DFT results

Q: What does MACE-MPA-0 (machine-learned potential) give for trigonal HgMgS₃Zn [P3m1]?
A: The polycrystalline shear modulus in the Voigt-Reuss-Hill approximation is 20.20 GPa, the aggregate Young's modulus Y (VRH) is 54.13 GPa, the stiffness matrix element C11 is 86.67 GPa, the stiffness matrix element C12 is 40.19 GPa, the stiffness matrix element C13 is 38.46 GPa and the stiffness matrix element C33 is 100.6 GPa.

Q: What does DFT-r2SCAN give for trigonal Te?
A: The polycrystalline shear modulus in the Voigt-Reuss-Hill approximation is 11.45 GPa, the aggregate Young's modulus Y (VRH) is 27.84 GPa, the stiffness matrix element C11 is 20.75 GPa, the stiffness matrix element C12 is 5.35 GPa and the stiffness matrix element C13 is 16.85 GPa.
In the lab, it shows a shear modulus of 16 GPa (trigonal), a Young's modulus of 42.66 GPa, a C11 of 32.7 GPa (trigonal, single crystal, constant electric field), a C12 of 8.6 GPa (trigonal, single crystal, constant electric field) and a C13 of 24.9 GPa (trigonal, single crystal, constant electric field).

Q: What does PBEsol+D3(BJ) give for epsilon-InSe [P-6m2]?
A: The polycrystalline shear modulus in the Voigt-Reuss-Hill approximation is 19.05 GPa, the aggregate Young's modulus Y (VRH) is 49.28 GPa, the stiffness matrix element C11 is 68.61 GPa, the stiffness matrix element C12 is 28.23 GPa and the stiffness matrix element C13 is 25.00 GPa.

Q: What does MACE-MPA-0 (machine-learned potential) give for Ga2AlPAs2 [P3m1]?
A: The polycrystalline shear modulus in the Voigt-Reuss-Hill approximation is 37.56 GPa, the aggregate Young's modulus Y (VRH) is 96.69 GPa, the stiffness matrix element C11 is 134.0 GPa, the stiffness matrix element C12 is 52.75 GPa, the stiffness matrix element C13 is 41.29 GPa and the stiffness matrix element C33 is 142.2 GPa.

Q: What does SevenNet-0 (machine-learned potential) give for orthorhombic O₆Pb₂SnTi [Amm2]?
A: The polycrystalline shear modulus in the Voigt-Reuss-Hill approximation is 32.02 GPa and the aggregate Young's modulus Y (VRH) is 83.87 GPa.

Task: estimate the AM05 result for trigonal AlAsGaSb [P3m1].
Answer: polycrystalline shear modulus in the Voigt-Reuss-Hill approximation 35.23 GPa, aggregate Young's modulus Y (VRH) 88.39 GPa, stiffness matrix element C11 112.6 GPa, stiffness matrix element C12 39.02 GPa and stiffness matrix element C13 27.38 GPa

Q: What does optB88-vdW give for zinc-blende TiC [F-43m]?
A: The polycrystalline shear modulus in the Voigt-Reuss-Hill approximation is 42.70 GPa, the aggregate Young's modulus Y (VRH) is 118.1 GPa, the stiffness matrix element C11 is 196.6 GPa, the stiffness matrix element C12 is 152.8 GPa and the stiffness matrix element C44 is 66.61 GPa.
Experimentally, TiC (Fm-3m) has a shear modulus of 182 GPa (isotropic average of measured elastic constants). Experimentally, TiC (fcc, Fm-3m) has a Young's modulus of 450 GPa.

Task: estimate the PET-OMat-S (machine-learned potential) result for monoclinic InN₆Sc₂Y₃ [P2/m].
Answer: polycrystalline shear modulus in the Voigt-Reuss-Hill approximation 108.0 GPa, aggregate Young's modulus Y (VRH) 264.6 GPa, Voigt-Reuss-Hill Poisson ratio ν_VRH 0.225, longitudinal sound velocity vl (polycrystalline) 7.304 km/s, transverse acoustic velocity vT in polycrystalline form 4.351 km/s and elastic-constant Debye temperature TD 602.6 K